Simulation summary

Within r2SCAN, Cs2AgScI6 (space group Fm-3m) is found to have a net magnetic moment μ of 0.00 μ_B/atom.
Experimentally, AlGeLi (F-43m) has a volume of 17.81 Å³/atom (293 K, diffraction). Within r2SCAN, half-Heusler AlGeLi is found to have a volume of 17.7 A^3/atom.
In the lab, Bi4O12Si3 (eulytite, I-43d) shows a density of 6.6 g/cm³. cubic Bi$_4$O$_{12}$Si$_3$ (space group No. 217) was studied in r2SCAN, where its ρ equals 7.28 g/cm3 and its cohesive energy equals 5.03 eV per atom.
Within r2SCAN, MnPtBe2 (space group Fm-3m) is found to have a ρ of 10.08 g/cm3, a cohesive energy of 4.70 eV per atom and a density of states at the Fermi energy of 0.268 per eV per atom.
Within r2SCAN, tetragonal MnPdRh (space group No. 107) is found to have a net magnetic moment μ of 0.00 μ_B/atom.
Within r2SCAN+U, orthorhombic BCrO$_3$ (space group No. 62) is found to have a calculated E$_g$^dir of 2.62 eV.
cubic K$_2$Pb$_2$Se$_3$ (space group No. 199) was studied in r2SCAN+rVV10, where its formation enthalpy equals -0.93 eV per atom.
Within r2SCAN, orthorhombic FeGeNi (space group No. 63) is found to have a formation enthalpy of -0.13 eV per atom.
Within a fit to the RPA's screening (on r2SCAN's bands), tetragonal Ga$_2$S$_2$Te (space group No. 109) is found to have an inverse screening length of 1.21 Å⁻¹.
Within PBE, Na$_{2}$CoS$_{2}$ (space group Ibam, no. 72) is found to have a formation enthalpy of -0.76 eV per atom.
Within PBE, perovskite DyNiO$_3$ (space group No. 62) (remark: 4f moments left out) is found to have a maximum on-site magnetic moment of 0.77 μB, a saturation magnetization of 0.22 T, a magnitude of the spin polarization at the Fermi level of 50 % and an energy gain of the FM state over the most stable alternative spin configuration of 10 meV per magnetic atom.
Within PBEsol+DMFT at 600 K with a fixed double counting, orthorhombic Co$_3$La$_2$ (space group No. 64) (double counting: fixed, kelvin: 600) is found to have a proportion of states on the magnetic ions at the poorer edge of the DMFT band gap, defined as 0 if the gap is absent or set by a broad band of 0.0 %.